Computed values

MgPd5Cd2 (#139); PET-MAD-S 1.6 (machine-learned potential); compression modulus 120 GPa
Hf2GeSiO8 (#115), (001) plane strained biaxially by +1%; LDA; CBM effective mass 0.61 m₀
BaSr2Cu4 (#71); HISS; electronic density of states near the Fermi level (within about 0.2 eV) 0.420 states/eV per atom
MgBeMn2Te4 (#8); PBEsol; cell volume per atom 28 Å^3/atom
Cu6AuSn (#187); LAK (remark: doubtful: it includes the strain energy of another functional's geometry); formation energy 0.0 eV atom⁻¹
WO3 (P4/nmm); GAM; cell volume per atom 15 Å^3/atom; vs measured: volume 13.83 Å³/atom (diffraction)
ReCr5 (#65); LDA; formation energy 0.0 eV atom⁻¹
COTe (#160), pressurized to 1 GPa; HSE06+D3 (remark: without LO-TO splitting); highest-frequency Γ mode without LO–TO splitting 2025 cm-1
CoInCu4 (#6); r2SCAN; electronic density of states near the Fermi level (within about 0.2 eV) 0.375 states/eV per atom; spin polarization near the Fermi level -28.45 %; largest local spin magnetic moment μ_spin 1.763 μB
LiCoC2O6 (#148); r2SCAN; θD from elastic constants 684.0 K
NaBi2TaO6 (#146), R3 configuration, 100% heteroatomic pairs; HSE06; a-axis length 5.820 angstrom; c-axis lattice parameter 14.83 angstrom; calculated density 8.219 g/cm3; average nearest-neighbour interatomic distance 2.087 angstrom
H2V2O5 (#12), (001) plane strained biaxially by -2.4%; PBEsol; cell volume per atom 9 Å^3/atom
C6H4BCl3N2Se (#12), pressurized to 4.5 GPa; HISS; calculated minimum direct energy gap 2.107 eV
Re4Fe2PtNi3 (P4mm); MACE-MPA-0 (machine-learned potential); single-crystal elastic constant C11 223.8 GPa; single-crystal elastic constant C12 300.0 GPa; single-crystal elastic constant C13 242.9 GPa; single-crystal elastic constant C33 381.4 GPa; single-crystal elastic constant C44 140.3 GPa
Mg3Y4Ga (#123); PBEsol; formation energy -0.2 eV atom⁻¹
Ir2PtCu (#123); HSE06; single-crystal elastic constant C13 230.2 GPa; single-crystal elastic constant C33 308.8 GPa; single-crystal elastic constant C44 163.5 GPa; isotropic Poisson ratio (VRH) 0.314; aggregate compressional wave velocity VP 4.710 km s⁻¹; aggregate shear-wave velocity VS 2.455 km s⁻¹
C6HCl2N3O6 (#5); r2SCAN+D3(BJ) (remark: doubtful); orientationally averaged effective hole mass (harmonic average) 6.694 m₀
Ta3Zr2Fe2 (C2/m), +2.4% biaxial strain in the (001) plane, other dimensions held; r2SCAN; electronic density of states near the Fermi level (within about 0.2 eV) 0.924 states/eV per atom; strain energy Es 20.82 meV per atom; mean biaxial stress (tension positive) 7.330 GPa
ruthenium(III) iodide (#162); LDA; total magnetic moment per atom 0.0 μB per atom
Cd2Sn2Sb3P (#5); HSE06 (remark: doubtful: it includes the strain energy of another functional's geometry); formation energy -0.1 eV atom⁻¹
Li2YAsO4 (#10); r2SCAN; photon energy at which the absorption coefficient reaches 10 μm⁻¹ 3.922 eV; spectral reflectance at 589 nm 17.75 %; refractive index n (λ = 589 nm) 2.456; extinction coefficient κ (λ = 589 nm) 0.000; refractive index n (λ = 193 nm) 2.247; extinction coefficient κ (λ = 193 nm) 1.333
Fe2Co4AlSi (P4/nmm); r2SCAN; cell volume per atom 11 Å^3/atom
Cr4HfSe8 (#164); SevenNet-l3i5 (machine-learned potential) (remark: without LO-TO splitting); highest-frequency Γ mode without LO–TO splitting 289 cm-1
Mo3Pt4Co (#35); rVV10; electronic density of states near the Fermi level (within about 0.2 eV) 0.976 states/eV per atom